Calculated properties

HSE06@PBE run on K4P3Br3 (Cm), at 4.5 GPa finished: computed band gap = 1.73 eV
PBE run on wurtzite AlSb (P63mc), -2.4% biaxial strain in the (0001) plane (remark: doubtful) finished: mean electronic relative permittivity = 11.57, long-wavelength refractive index (mean over directions) = 3.402 [lab value: unstrained AlSb (F-43m): refractive index 3.4 (approximate); unstrained AlSb (zincblende, F-43m): electronic permittivity 10.24 (from refractive index)]
PBE run on α-WC, +3% biaxial strain in the (0001) plane, other dimensions held finished: density of states within about 0.2 eV of the Fermi level = 0.167 states/eV per atom, mean Fermi velocity = 4.783 10⁵ m/s, energy relative to the unstrained cell = 50.49 meV/atom, mean in-plane stress, positive in tension = 23.84 GPa
PBE run on layered LiCoO2 (R-3m) finished: volume = 8.2 Å³ per atom [lab value: volume 8.04 Å³/atom (298 K, diffraction)]
PBE0@PBE run on rhombohedral HTaO3 (R-3) finished: computed smallest direct gap = 5.425 eV
LDA run on SnGeS2 (Pmn21) (remark: doubtful) finished: mean electron mass = 0.24 electron masses
PBEsol run on tetragonal CsPbI3 (I4/mcm) finished: volume = 47.1 Å³ per atom [lab value: CsPbI3 (Pnma): volume 47.46 Å³/atom (295 K, diffraction)]
PBEsol run on Co9Pd5 (P3m1) finished: volume = 12.1 Å³ per atom
PBEsol run on hexagonal diamond Si (P63/mmc), +1.2% uniaxial strain along [1-100] finished: energy relative to the unstrained cell = 1.447 meV/atom, uniaxial stress, positive in tension = 1.977 GPa
PBE run on rhombohedral Hf2ZrN2 (R-3m), -1.2% biaxial strain in the (10-10) plane finished: volume = 13.9 Å³ per atom
WC run on ZrSnS4, free-standing 2D crystal, +0.5% biaxial strain in its plane finished: electron affinity = 6.31 eV
PBE run on orthorhombic GeBi2Se2Te2 (Imm2) finished: volume = 32.2 Å³ per atom
GFN1-xTB (tight binding) run on Al2PAs (P3m1), -2% biaxial strain in the (0001) plane finished: energy relative to the unstrained cell = 8.269 meV/atom, mean in-plane stress, positive in tension = -3.177 GPa
SevenNet-l3i5 (machine-learned potential) run on tetragonal NaBiOTe (P4/nmm) finished: lowest optical phonon at the zone centre (negative if imaginary) = -37.15 cm⁻¹
PBEsol run on Sc2InN3 (C2/m), +4.5% shear strain between [010] and [100] finished: mean distance to the nearest neighbour = 2.236 Å, shortest distance from N to its first shell of neighbours = 2.194 Å, longest distance from N to its first shell of neighbours = 2.340 Å
r2SCAN run on orthorhombic SiGe (Ama2), -1.6% uniaxial strain along [100] finished: lowest optical phonon at the zone centre (negative if imaginary) = 71.98 cm⁻¹
PET-MAD-S 1.6 (machine-learned potential) run on orthorhombic SnSiO4 (Cmmm), +1% biaxial strain in the (010) plane finished: energy relative to the unstrained cell = 4.597 meV/atom, mean in-plane stress, positive in tension = 7.341 GPa
r2SCAN run on rhombohedral K4ZnP2 (R-3m) (remark: without LO-TO splitting) finished: top optical phonon = 419 cm⁻¹ [lab value: highest zone-centre phonon 415 cm⁻¹ (powder, far-infrared absorption)]
PBEsol run on tetragonal ZnHg3SeTe3 (P4/mmm) finished: density of states within about 0.2 eV of the Fermi level = 0.487 states/eV per atom
PBEsol run on tetragonal MnSn2 (I4/mcm), -1.5% biaxial strain in the (100) plane finished: computed band gap = 0.00 eV
PBE run on hexagonal ZrSiC2 (P63mc) finished: energy of formation = -0.03 eV per atom
SevenNet-0+D3(BJ) (machine-learned potential) run on As2O3 (Pccn) (remark: doubtful: it relaxed to a cell whose proportions differ from the given one's by over 8%) finished: energy of formation = -1.21 eV per atom [lab value: As2O3 (phase not stated): formation enthalpy -656.8 kJ/mol]
r2SCAN run on tetragonal InGa2PSb2 (I-4m2) finished: elastic constant C33 = 91.43 GPa, elastic constant C44 = 39.24 GPa, Poisson's ratio (Hill average) = 0.264, Vickers hardness (empirical estimate) = 4.924 GPa, longitudinal speed of sound in a polycrystal = 4.383 km/s, transverse speed of sound in a polycrystal = 2.482 km/s
PBE+D3(BJ) run on trigonal PtSSe (P-3m1), P-3m1 order with 12% unlike pairs finished: density of states within about 0.4 eV of the Fermi level = 0.205 states/eV per atom, energy relative to the P-3m1 order with 25% unlike pairs = -5.496 meV/atom
r2SCAN run on V5B2Si (I4/mcm) finished: lattice constant a = 5.754 Å, lattice constant c = 10.70 Å, density = 5.709 g/cm³, mean distance to the nearest neighbour = 2.176 Å, shortest distance from V to its first shell of neighbours = 2.222 Å, longest distance from V to its first shell of neighbours = 2.674 Å [lab value: a = 5.81, c = 10.79 Å (T2, X-ray powder diffraction)]
MACE-MPA-0 (machine-learned potential) run on monoclinic Sn3GeSi2N8 (Pm), +2% biaxial strain in the (100) plane, other dimensions held finished: energy relative to the unstrained cell = 9.150 meV/atom, mean in-plane stress, positive in tension = 5.216 GPa
GW (G0W0 from PBE) run on monoclinic TaSbO5 (Pm), -4.5% biaxial strain in the (001) plane finished: computed band gap = 3.61 eV
PBEsol run on orthorhombic Fe2Ge3Si (Fmm2) finished: volume = 13.4 Å³ per atom
PBEsol run on orthorhombic LuRhCo (Imma), +3% biaxial strain in the (001) plane, other dimensions held finished: mean distance to the nearest neighbour = 2.669 Å, shortest distance from Rh to its first shell of neighbours = 2.570 Å, longest distance from Rh to its first shell of neighbours = 3.040 Å
PBE run on tetragonal ScAlN2 (P4/mmm) finished: computed band gap = 0.70 eV
LDA (VWN) run on monoclinic Ta2Ru2IrCo3 (C2/m) finished: density of states within about 0.2 eV of the Fermi level = 0.983 states/eV per atom
MACE-MPA-0 (machine-learned potential) run on hexagonal MoCoGe (P-62m) finished: volume = 13.3 Å³ per atom